Calculated properties

compound & space group & case & theory & remark & result & lab value \\
\hline
beta′-Ni2TiAl & - & - & rVV10 & - & local spin moment on Ni 0.00 μ_B & - \\
Tl2SeO4 & Pnma & - & revTPSS & it relaxed far from the starting structure & effective isotropic shear modulus μ 7.64 GPa; orientation-averaged Young's modulus 20.6 GPa; Poisson's ratio of a randomly oriented polycrystal 0.350; stiffness matrix element C11 34.3 GPa; stiffness matrix element C12 15.1 GPa; stiffness matrix element C13 17.2 GPa & - \\
KAg2SbS4 & I-42m, #121 & - & optB88-vdW & - & ΔEf -0.43 eV atom⁻¹ & - \\
half-Heusler HfCoSb & F-43m & - & PBE0 & - & volume per atom 18.1 Å^3/atom & - \\
Ag5IO6 & R-3c, #167 & - & vdW-DF2 & - & length of lattice vector a 6.181 Å; cell parameter along the c axis 33.500 Å & a = 5.937, c = 32.147 Å (diffraction) \\
alpha-TiPt & - & - & vdW-DF-cx & - & net magnetic moment μ 0.00 μ_B/atom & - \\
Cs & Im-3m, #229 & - & rVV10 & - & net magnetic moment μ 0.00 μ_B/atom & - \\
NdAlGe & I41md, #109 & - & optB86b-vdW & - & length of lattice vector a 4.240 Å; cell parameter along the c axis 14.697 Å & a = 4.236, c = 14.657 Å (LaPtSi-type tetragonal, 300 K, powder XRD) \\
K3Ta2AsSe11 & Cc, #9 & - & PBEsol & - & length of lattice vector a 14.790 Å; lattice parameter b 13.003 Å; cell parameter along the c axis 9.774 Å; unit cell parameter beta 99.12 ° & - \\
Heusler Pd2HfIn & - & - & r²SCAN0 & - & length of lattice vector a 6.523 Å & a = 6.53 Å (L2_1 Heusler, polycrystal, powder XRD) \\
CaNb2O6 & Pbcn & - & PBE0 & - & volume per atom 12.6 Å^3/atom & volume = 12.41 Å³/atom (diffraction) \\
YAG (Y3Al5O12) & Ia-3d & - & r²SCANh & - & length of lattice vector a 11.984 Å & a = 12 Å (cubic) \\
FeGe(OH)6 & P1, #1 & - & LDA & - & net magnetic moment μ 0.29 μ_B/atom & - \\
rock-salt CaSe & - & - & B3LYP & - & calculated E_gap 3.56 eV & band gap = 3.85 eV \\
orthorhombic Ba2SiO4 & - & r²SCAN-relaxed geometry & r²SCANh & - & calculated minimum direct band gap 6.24 eV & - \\
monoclinic KLuW2O8 & - & - & PBE & - & volume per atom 13.4 Å^3/atom & volume = 12.78 Å³/atom (293 K, diffraction) \\
sursassite (Mn2Al3Si3O11(OH)3) & - & - & revTPSS & - & ΔEf -2.34 eV atom⁻¹ & - \\
CuAl2-type Mn2B & - & - & revPBE & - & ΔEf -0.39 eV atom⁻¹ & formation enthalpy = -91.6 kJ/mol (tetragonal, 298 K) \\
Rh2TiSn & I4/mmm, #139 & - & revPBE & - & volume per atom 16.1 Å^3/atom & - \\
rock-salt YN & Fm-3m & - & r²SCAN+D4 & - & ΔEf -2.03 eV atom⁻¹ & formation enthalpy = -71.5 kcal/mol (fcc, 298 K) \\
Cs2CdGe3S8 & P212121, #19 & - & revTPSS & - & length of lattice vector a 7.522 Å; lattice parameter b 13.561 Å; cell parameter along the c axis 17.164 Å & a = 7.419, b = 12.51, c = 17.084 Å (293 K, diffraction, on the paper's own axes) \\
akimotoite (MgSiO3) & R-3 & - & PBEsol & - & ΔEf -2.82 eV atom⁻¹ & formation enthalpy = -1490 kJ/mol, or -3.0875 eV/atom (ilmenite, 298 K) \\
stibnite Sb2S3 & - & - & SCAN & without LO-TO splitting & top zone-centre optical mode 338 cm⁻¹ & - \\
D022 VNi3 & I4/mmm, #139 & - & rev-vdW-DF2 & - & length of lattice vector a 3.506 Å; cell parameter along the c axis 7.167 Å & a = 3.522, c = 7.184 Å (diffraction) \\